First-principles data

| Formula | Symmetry | System | Functional | Remark | Result | experimental value |
|---|---|---|---|---|---|---|
| rocksalt BaSe | - | - | DD-r2SCANH with spin-orbit coupling | - | E_g^dir − E_g (DD-r2SCANH) 0.21 eV | - |
| LiAlSi2N4 | I-4 | - | r²SCAN | - | rigidity modulus 134 GPa; Young's modulus (Y) 329 GPa | - |
| HfV₂ | I4₁/amd | compare: elements | GGA-PBEsol | - | PBEsol equilibrium volume 15.71 Å3/atom; formation energy calculated with the PBEsol functional 0.034 eV/atom; largest atomic magnetic moment calculated with the PBEsol functional 0.00 μB | HfV2 (Fd-3m): volume 16.87 Å³/atom (diffraction) |
| (111)-oriented half-Heusler LuNiBi surface | F4̄3m | NM calculation | r2SCAN+rVV10 | may be polar | γ_surf 1.69 J m-2 | - |
| LaBiCl₆ | P6̄ | - | HSE | - | calculated smallest direct gap 4.40 eV | - |
| chalcopyrite CuAlTe₂ | - | - | r2SCAN+rVV10 | - | formation enthalpy -0.40 eV/atom | - |
| CaY2S4 | Fd-3m | - | HSE | - | calculated band gap E_g 3.53 eV | - |
| Sr₂Rh₃Ge | R3̄m | - | r²SCAN | - | cell volume per atom 19.0 Å3/atom | - |